Simulation summary

formula; symmetry; theory; V/N [Å^3/atom]; expt.
Hf₄Ni₄Ga₂SbAs; C2; r2SCAN meta-GGA; 17.1; -
LaRu₂Sn₂; P4/nmm; r2SCAN meta-GGA; 22.1; -
La₃TaV₂O₁₂; C2/c; r2SCAN meta-GGA; 13.7; -
Sr3Sc4O9; R3; r2SCAN meta-GGA; 13.7; -
ordered Ga₀.₂Al₀.₈As; P3m1; HSE06 hybrid DFT; 22.9; -
FeMoO₃; C2/m; r²SCAN+U; 12.2; -
BaLaScZrO₆; C2/m; r2SCAN meta-GGA; 14.0; -
diphosphorus pentoxide; P4₁2₁2; r2SCAN meta-GGA; 10.0; P2O5 (Pnma): volume = 11.50 Å³/atom (233 K, diffraction)
PtGa₂Te₂; R-3m; r2SCAN meta-GGA; 24.8; -
β-sulphur trioxide; -; optB86b-vdW; 13.3; volume = 13.78 Å³/atom (diffraction)
tetragonal platinum(II) sulfide; -; r2SCAN meta-GGA; 18.7; volume = 18.36 Å³/atom (diffraction)
Zr₂SiSe; P6₃/mmc; r2SCAN meta-GGA; 20.3; -